DFT results

| crystal | space group | expt. | theory | atomic volume [Å3/atom] |
|---|---|---|---|---|
| ScPtPdIn | F-43m, #216 | - | r2SCAN | 17.4 |
| TaVPt6 | Pmm2, #25 | - | PBEsol | 14.9 |
| MgZnCdSe2Te | Cmc2_1, #36 | - | LDA | 26.5 |
| Sc4PdNi2Zn | R-3m, #166 | - | PET-OMat-S (machine-learned potential) | 17.2 |
| Hf2Zr4S3 | P-1, #2 | - | PET-MAD-S 1.6 (machine-learned potential) | 20.0 |
| NaCd2InS4 | I-42m, #121 | - | r2SCAN | 26.0 |
| Zr2C | R-3m, #166 | - | SevenNet-l3i5 (machine-learned potential) | 18.0 |
| Cd2SnSe2S2 | P1, #1 | - | r2SCAN | 27.4 |
| ordered Mg0.75Cd0.25Pt | Fmmm, #69 | - | PBEsol | 15.7 |
| ordered Mg0.2Hg0.8Se | I-4m2, #119 | - | PET-MAD-S 1.6+D3(BJ) (machine-learned potential) | 28.6 |
| Y3IrCu2Al3 | P-62m | - | r2SCAN | 19.3 |
| Zn2ZrTi2SnO10 | Cm, #8 | - | HSE06 | 12.3 |
| Na6TeSeH2 | Fm-3m | - | PBEsol | 19.6 |
| Ni8Pd2Al5Ga | I4/mmm, #139 | - | r2SCAN | 12.0 |
| Ga5N3SeS2 | Pmm2, #25 | - | r2SCAN | 15.5 |
| Ba4Y4SbAs3 | Amm2, #38 | - | r2SCAN | 32.6 |
| HfTiCu | P4/nmm, #129 | - | r2SCAN | 16.8 |
| Pb2CdSTe2 | P-3m1, #164 | - | PBEsol | 28.5 |
| rhombohedral Ni3Se2 | R32 | volume = 15.21 Å³/atom (diffraction) | MACE-MPA-0 (machine-learned potential) | 15.2 |
| Pd2ZrSi2 | I4/mmm, #139 | - | r2SCAN | 15.8 |
| Pb3SrO4 | Cmmm, #65 | - | r2SCAN | 17.6 |
| Sr2Pd2Au2As2BiSb | Imma, #74 | - | HSE06 | 23.4 |
| HfSc5Au8 | Cmmm | - | PET-OMAD-S (machine-learned potential) | 18.7 |
| ZrBrCl | R3m, #160 | - | rVV10 | 23.6 |
| Ta4AlSi | I422, #97 | - | PBEsol | 16.3 |
| Sc2SbSe | Pnma, #62 | - | r²SCAN+rVV10 | 23.1 |
| Ni7LiCu4 | Pmm2, #25 | - | MACE-MPA-0 (machine-learned potential) | 11.3 |
| PbVO3Cl | Pnma, #62 | - | PBEsol | 15.7 |
| ordered Pt3Si0.75Ge0.25 | P-42m, #111 | - | PET-OMat-S (machine-learned potential) | 15.2 |
| Ba2Au2Sn | Immm, #71 | - | PBEsol | 29.1 |
| CoPt2Ni3 | P-3m1, #164 | - | EAM (force field) | 12.2 |
| PdNi2Ge2Si | P4mm, #99 | - | vdW-DF-cx | 14.0 |